Simulation summary

compound & space group & case & experiment & method & remark & result \\
\hline
chalcopyrite ZnGeP2 & I-42d & on the r2SCAN structure & smallest direct gap = 2.34 eV (300 K, reflectance spectra) & G0W0@PBE & - & calculated least direct gap 1.97 eV \\
orthorhombic potassium thioantimonate & - & - & highest zone-centre phonon = 390 cm⁻¹ (powder, Raman) & PET-OMat, harmonic, on a structure that the potential relaxed and DFT didn't & without LO-TO splitting & highest zone-center phonon frequency 366 cm⁻¹ \\
dicalcium magnesium disilicate & P$\bar{4}$2$_{1}$m, tetragonal & - & C33 = 151 GPa (295 K, piezoelectric resonance), C44 = 30 GPa (295 K, piezoelectric resonance), C66 = 54 GPa (295 K, piezoelectric resonance) & optB86b-vdW & - & elastic constant C33 158 GPa; elastic constant C44 28.2 GPa; elastic constant C66 59.5 GPa \\
Na2ZnGe2Se6 & I4/mcm & on the r2SCAN+rVV10 structure & - & B3LYP & - & calculated least direct gap 2.70 eV \\